Rb4CdV5O15Cl (P4): theory against experiment

Volume. Calculations give 17.92 Å³/atom with r²SCAN. Measurements give 17.76 Å³/atom (diffraction).